Within hybrid DFT (HSE06), TiMnCu2S4 (Fmm2) (cell parameters taken from Cu2MnZrS4) is found to have a largest local magnetic moment (spin contribution) of 4.515 μB.
YClAt2 (R3m) was studied in PET-MAD-S 1.6+D3(BJ) (machine-learned potential), where its mean atomic volume equals 36.6 Å^3/atom.
HgP2 (R3m) was studied in optPBE-vdW, where its B0 equals 25 GPa.
LaSF (P4/nmm) was studied in DFT (PBEsol), where its D_calc equals 5.711 g/cc, its average nearest-neighbor distance ⟨dNN⟩ equals 2.668 Å, its length of lattice vector a equals 4.001 Å, its cell parameter along the c axis equals 6.899 Å and its average of the 4 shortest interatomic distances from the La site equals 2.555 Å. Measurements on LaSF (P4/nmm) find a density of 5.54 g/cm³ (tetragonal PbFCl type, 298 K, directly measured, not X-ray) and a = 4.042 Å (powder X-ray diffraction).
Zn2La3N3P2 (I4/mmm) was studied in hybrid DFT (HSE06), where its calculated band gap equals 0.00 eV.
ZrMgSi2O7 (C2) was studied in MS2, where its direction-averaged hole mass mh (harmonic mean) equals 2.516 m_0.
Within PET-OMat-S+D3(BJ) (machine-learned potential), Sc3Ga2Al2N7 (R3m) (-1.2% uniaxial strain along [11-20]) is found to have a mean atomic volume of 9.8 Å^3/atom.
manganese selenide (P63/mmc) (parallel spin alignment) was studied in DFT (PBEsol), where its density of states within about 0.4 eV of the Fermi energy equals 0.817 states/eV per atom, its near-EF spin polarization equals -12.09 % and its largest local magnetic moment (spin contribution) equals 3.531 μB.
Within PET-OMat-S (machine-learned potential), CrLiS2 (P-3m1) (remark: not the ground state) is found to have a formation enthalpy of -1.02 eV atom⁻¹.
Within hybrid DFT (HSE06), AlPd2 (P63/mmc) is found to have a calculated band gap of 0.00 eV.
alpha-tin monoselenide (Pnma) (under uniaxial strain of -1.5% in the [001] direction) was studied in vdW-DF-C09, where its conduction-band effective mass equals 0.18 m_0.
ZnBeSiGeAs4 (C2) (atomic ordering with C2 symmetry) was studied in GLLB-SC, where its direction-averaged hole mass mh (harmonic mean) equals 0.214 m_0.
Y2C3N6 (C2/m) ((001) in-plane biaxial strain of +1.2%) was studied in DFT (r2SCAN), where its calculated lowest direct band-gap energy E_dir equals 2.996 eV.
In5PdY3 (P-62m) was studied in DFT (r2SCAN), where its mean atomic volume equals 24.0 Å^3/atom.
Ti2Zr2CN3 (R3m) was studied in DFT (r2SCAN), where its density of states within about 0.2 eV of the Fermi energy equals 0.344 states/eV per atom.
Within DFT (r2SCAN), CoNbTaTi (F-43m) is found to have a VRH Poisson's ratio of 0.343, a polycrystalline longitudinal elastic wave velocity vl of 5.087 km s⁻¹, a polycrystalline transverse sound velocity of 2.484 km s⁻¹ and a ΘD (elastic) of 334.8 K.